Simulation summary

In the lab, CsAgO (I4/mmm) shows a volume of 26.96 Å³/atom (diffraction). According to r²SCAN, tetragonal CsAgO (space group I4/mmm, no. 139) has a volume of 27.2 Å³/atom. At the PBE level, monoclinic InCu7O4 (space group P2/m, no. 10) shows a shortest distance from In to its first shell of neighbours of 2.486 Å and a longest distance from In to its first shell of neighbours of 2.486 Å.